Calculated properties

compound; symmetry; system; observed; theory; remark; result
GaBNAs; P-6m2; -; -; r2SCAN+D3(BJ); -; energy of formation 0.09 eV/atom
RuNiSi2; Pmn2_1; -; -; PET-OMat-S (machine-learned potential); -; volume 13.0 Å³/atom
Cd2Hg2S3Se; Cm; -; -; Stillinger-Weber (force field); without LO-TO splitting; top optical phonon 364 cm-1
NaAg4Cl5; C2/m; -; -; PET-MAD-S 1.6 (machine-learned potential); -; energy of formation -0.94 eV/atom
Ag2ClI; P4mm; -; -; PBE+D3(BJ); -; energy of formation -0.40 eV/atom
TiSiC2; P3m1; -1.2% biaxial strain parallel to (0001); -; PET-OMAD-S (machine-learned potential); -; volume 11.5 Å³/atom
SrAlGe; P-6m2; -; -; PBEsol; -; energy of formation -0.49 eV/atom
WRe2S3Se3; -; two-dimensional (2D) nanosheet, -1% in-plane biaxial strain; -; PBEsol; -; "mean distance to the nearest neighbour 2.414 Å; height between the outermost atoms 3.475 Å; shortest distance from W to its first shell of neighbours 2.415 Å; longest distance from W to its first shell of neighbours 2.547 Å"
rock salt SnSe; Fm-3m; -; SnSe (orthorhombic (GeS-type, Pnma)): band gap = 0.99 eV (single crystal, 20 K, x-polarised optical absorption); GW (G0W0@PBE); doubtful: the step to a band edge, which was taken from another method's bands, may not hold here; calculated band gap 0.23 eV
SiI4; P-43m; -; SiI4 (Pa-3): density = 4.2 g/cm³; r2SCAN+D3(BJ); -; "density 3.923 g/cm³; mean distance to the nearest neighbour 2.438 Å; lattice constant a 6.098 Å; mean distance from the Si site to its 4 nearest neighbours 2.438 Å"
TiTa; Cmmm; -; -; PBEsol; -; "density of states within about 0.2 eV of the Fermi level 1.816 states/eV per atom; mean Fermi velocity 3.474 10⁵ m/s"
Cu2ZnGeTe4; I-42m; -; -; PBEsol; -; volume 26.6 Å³/atom